We ran PBE+D3(BJ) on a freestanding sheet of Hf2ZrS3Se3 (Cm) (number of layers: 3) and found that its valence band maximum below the vacuum level is 5.7 eV.
We ran hybrid DFT (HSE06) on ordered InTe0.5S0.5 (1 0 0) (Pmn21) (film 8.4 angstroms in thickness) and found that its electron affinity (EA) is 4.4 eV.
When PtAu2Cu9 (P-3m1) is calculated with PET-MAD-S 1.6 (machine-learned potential), the mean atomic volume is 13 Å³/atom.
When Fe3CoPdNi (0 1 0) (Amm2) (film 7.3 angstroms in thickness) is calculated with AM05, the total magnetic moment per atom is 1.8 μB per atom.
We ran PBE+D3(BJ) on the neutral C vacancy (4-fold site) in Ga4C3 (R-3m) (28-atom cell, C-rich growth conditions) (remark: doubtful: it includes the strain energy of another functional's geometry) and found that its defect formation energy is 0.7 eV.
We ran DFT (PBE) on LiNbO3-type NiTiO3 (remark: not the ground state) and found that its total magnetic moment per atom is 0.4 μB per atom. Experiment gives NiTiO3 (R-3) a saturation moment per atom of 0.446 μB (in a saturating field, 1.5 K, pulsed-field magnetisation).
We ran DFT (PBE) on the (11-20) surface of Pb2CGe (R3m) (8.2 Å film) and found that its work function is 3.8 eV.
We ran DFT (PBE) on dhcp Au (0001) (film 12.0 angstroms in thickness) and found that its density of electronic states g(E) within roughly 0.2 eV on either side of the Fermi level is 0.303 states/eV per atom.